Computed values

| Formula | Symmetry | System | Theory | Result | experiment |
|---|---|---|---|---|---|
| Co2Al4O9 (cobalt aluminum oxide) | P-3 | - | DFT (r2SCAN) | ρ 4.83 g/cm3; signed distance to the hull of all other phases (positive above) 13 meV/atom; atomisation energy per atom 5.93 eV per atom | - |
| rutile HfO2 | - | - | HSEsol | calculated band gap 5.61 eV | HfO2 (monoclinic, P21/c): band gap 5.54 eV (single crystal, optical measurement quoted from earlier work) |
| SiF2 | Cmcm | - | r2SCAN with independent particles and HSE06's gap, at 589 nm | Δn at 589 nm (for hν < direct Eg) 0.842; n at 589 nm (for ħω < direct Eg) 1.76 | - |
| Si3As4 | I-42m | - | DD-RSH-CAM with spin-orbit coupling | calculated DD-RSH-CAM Eg(min. direct) − Eg(fundamental) 0.51 eV | - |
| CsSc2SbO6 | R-3 | - | DD-RSH-CAM with spin-orbit coupling | calculated DD-RSH-CAM Eg(min. direct) − Eg(fundamental) 0.49 eV | - |
| NaIO3 | R3c | (11-20) face | DFT (r2SCAN) | surface formation energy 0.33 J m-2 | - |
| CuAlS2 (copper aluminum sulfide) | Pmc2_1 | carriers: electrons | a model fitted to full electron-phonon transport (PBEsol, on bands fitted to HSE06's) | maximum n-type power factor (direction-averaged, from a model fitted to full matrix elements) 8.5 μW/(cm K²) | - |
| tetragonal TlInTe2 | I4/mcm | - | r2SCAN+rVV10 | total magnetic moment per atom 0.00 μB/atom | - |
| Cs6Ta5ReOCl4F30 | P1 | - | r2SCAN+rVV10 | compression modulus 17 GPa | - |
| Cs7Cu7O12(O2)2 | Cmcm | (112) surface | r2SCAN+U | surface formation energy 0.17 J m-2 | - |
| Ca2Si (calcium silicide) | P6_3/mmc | - | G₀W₀@r2SCAN | onset of fast impact ionization (II) by conduction electrons in one-shot GW 2.6 eV; calculated G0W0 band gap used for the impact ionization rates 0.78 eV; G0W0 onset of fast hole-initiated impact ionisation 1.8 eV; G0W0 quasiparticle lifetime of electrons 15 eV above the conduction band minimum 0.24 fs | Ca2Si (Pnma): band gap 0.9 eV (298 K, from conductivity slope or optical absorption edge, not stated which) |
| RbK3Si8 (rubidium potassium silicide) | P6/mmm | - | r2SCAN, from the optical spectrum | ωp,intra 4.37 eV | - |
| Na2CaNb4O8 (sodium calcium niobium oxide) | P-62m | - | hybrid DFT (HSE06) | V/N 11.6 Å3/atom | - |
| La3SbO3 | Fmmm | - | DFT (r2SCAN) | ρ 5.72 g/cm3; signed distance to the hull of all other phases (positive above) -40 meV/atom; atomisation energy per atom 6.38 eV per atom | - |
| ZnMn2TaON3 | Cm | - | hybrid DFT (HSE06) | V/N 13.0 Å3/atom | - |
| (SF3)(BF4) | F23 | - | r2SCAN+rVV10 | total magnetic moment per atom 0.00 μB/atom | - |
| MnCo intermetallic | Pm-3m | - | DFT (r2SCAN) | modulus of rigidity (G) 119 GPa; Young's modulus 299 GPa | - |
| TaTe5 (tantalum telluride) | Cmcm | (010) face | r2SCAN+rVV10 | vacuum work function 4.19 eV | - |
| Cu2SeS | P-4m2 | - | DFT (r2SCAN) | compression modulus 85 GPa | - |
| CsRbLuGaO4 | Pca21 | (010) surface | DFT (r2SCAN) | surface formation energy 1.18 J m-2 | - |
| LaBiAl2O6 | R3 | - | DFT (r2SCAN) | V/N 10.9 Å3/atom | - |
| Ca2TeBr2 | R3m | - | HSE06+D3 | static dielectric constant 6.8 | - |
| Fe3Co intermetallic | P4/mmm | - | r2SCAN+DMFT at 600 K with a fixed double counting | resistivity change with the assumed scattering rate scaled by 0.1 11 %; thermoelectric power factor S²σ of the paramagnetic phase at 600 K from DMFT 0.0 μW/(cm K²); electronic thermal conductivity κe in the paramagnetic state at 600 K from DMFT 20.6 W m⁻¹ K⁻¹ | - |
| KCaVO4 | P-1 | temperature: 300 | Boltzmann equation in r2SCAN | ⟨Γ/ω⟩ (phonon BTE, r2SCAN, 300 K) 24.39 % | - |